DFT results

r²SCAN predicts that Hg₂MgS₃ in #8 has a volume per atom of 24.8 A^3/atom. rVV10 gives Pb₄Sb₆S₁₃ in #1 (at 0.5 GPa) a volume per atom of 25.7 A^3/atom. Experimentally, Pb4Sb6S13 (P1) at ambient pressure has a volume of 25.01 Å³/atom (diffraction). PET-OMat-S (machine-learned potential) predicts that AlCu₂Co₂Ir in #44 has a volume per atom of 12.6 A^3/atom. r²SCAN gives Ni₂Ca₃Sr₂ in #12 a volume per atom of 31.7 A^3/atom. PET-MAD-S 1.6 (machine-learned potential) gives PbLaCsF₆ in #159 (P3 order with 100% unlike pairs) a volume per atom of 17.4 A^3/atom. HSE06 gives Hf2Sn in I4/mmm a volume per atom of 21.8 A^3/atom. PET-OMat-S (machine-learned potential) predicts that Zn₃Cu₂PdSc₂Hf in #38 (+1.5% biaxial strain in the (001) plane) has a volume per atom of 16.9 A^3/atom. r²SCAN predicts that PdPt₄FeSb in #123 has a volume per atom of 16.6 A^3/atom. PET-OMat-S (machine-learned potential) gives Pb₅Si₄C₃ in #6 (at 0.5 GPa) a volume per atom of 23.8 A^3/atom. LDA+SOC predicts that PbInCa in #194 (at 2 GPa) has a volume per atom of 25.3 A^3/atom. PBEsol gives MgAuSb in F-43m (+2% biaxial strain in the (001) plane) a volume per atom of 22.7 A^3/atom. r²SCAN predicts that WHg₃N₄ in #121 (+1% uniaxial strain along [001]) has a volume per atom of 16.2 A^3/atom. HSE06 gives calcium hydride (CaH₂) in #136 a volume per atom of 15.8 A^3/atom. When CaH2 (Pnma) is measured, the volume is 12.23 Å³/atom (293 K, diffraction). HSE06 gives Cd4ZnHgSe5Te in Cm (-3% uniaxial strain along [001]) a volume per atom of 28.8 A^3/atom. r²SCAN-L predicts that cubic perovskite potassium tantalate has a volume per atom of 12.8 A^3/atom. In the lab, KTaO3 (Pm-3m) shows a volume of 12.69 Å³/atom (298 K, diffraction). r²SCAN gives SnSr₂Sb₂ in #36 a volume per atom of 34.9 A^3/atom. optPBE-vdW predicts that manganese tribromide (MnBr₃) in #148 (spins alternating (10-10) planes) has a volume per atom of 28.8 A^3/atom. PBEsol predicts that GaB₄AsSb₄ in #8 has a volume per atom of 18.7 A^3/atom. PBEsol predicts that Ru₅Mo₂Nb₃ in #123 has a volume per atom of 15.0 A^3/atom. MACE-MPA-0 (machine-learned potential) predicts that GaAu₂RhSc₄ in #166 has a volume per atom of 18.9 A^3/atom. HSE12 gives bismuth oxytelluride (Bi₂O₂Te) in #139 a volume per atom of 20.0 A^3/atom. HSE06+D3 predicts that C₁₃H₁₀N₄O₅ in #5 (-1.5% biaxial strain in the (010) plane) has a volume per atom of 9.6 A^3/atom. As measured, unstrained C13H10N4O5 (C2) has a volume of 9.89 Å³/atom (120 K, diffraction). PET-OMAD-S+D3(BJ) (machine-learned potential) gives C₇H₆FN₃O₄S₂ in #1 (-1.2% biaxial strain in the (001) plane) a volume per atom of 10.7 A^3/atom. r²SCAN+rVV10 predicts that C₅H₃Br₂N in #42 has a volume per atom of 14.1 A^3/atom. HISS predicts that Ni4Cu3In3 in P2/m has a volume per atom of 15.0 A^3/atom. SevenNet-l3i5 (machine-learned potential) predicts that Co₆Rh₃IrRu₄ in #6 has a volume per atom of 12.9 A^3/atom. PBEsol gives scheelite-type yttrium orthovanadate (-1.5% uniaxial strain along [001]) a volume per atom of 11.5 A^3/atom. Measurements on unstrained YVO4 (I41/amd) find a volume of 13.28 Å³/atom (diffraction). PBEsol gives nickel titanate (NiTiO₃) in #155 (-4.5% biaxial strain in the (0001) plane) (remark: not the ground state) a volume per atom of 9.3 A^3/atom. In the lab, unstrained NiTiO3 (R-3) shows a volume of 10.11 Å³/atom (diffraction). CAM-B3LYP gives magnesium metagermanate (MgGeO₃) in #61 a volume per atom of 11.3 A^3/atom. As measured, MgGeO3 (C2/c) has a volume of 10.88 Å³/atom (293 K, diffraction). PBEsol gives ZnAg₂IrSc₄ in #166 (at 12 GPa) a volume per atom of 16.6 A^3/atom. HSE06+D3 gives C₄H₁₀N₄S₂ in #2 (at 4 GPa) a volume per atom of 8.4 A^3/atom. PBEsol gives Bi₂ZnBa₂ in #72 (-1.2% uniaxial strain along [010]) a volume per atom of 36.1 A^3/atom. Experimentally, unstrained Bi2ZnBa2 (Ibam) has a volume of 36.96 Å³/atom (200 K, diffraction).